compound  space group  case  theory  result  measured
Ca₂PbBr₆  -  2D sheet  HSEsol  calculated largest energy gap near the Fermi level 4.417 eV; calculated E_LUMO − E_HOMO 4.417 eV  -
MnBiVO5  P1  -  DFT-HSE06  calculated largest energy gap near the Fermi level 3.425 eV; calculated E_LUMO − E_HOMO 3.425 eV; maximum site-projected spin moment 4.381 Bohr magnetons  MnBiVO5 (P-1): band gap = 1.8 eV (powder, diffuse reflectance)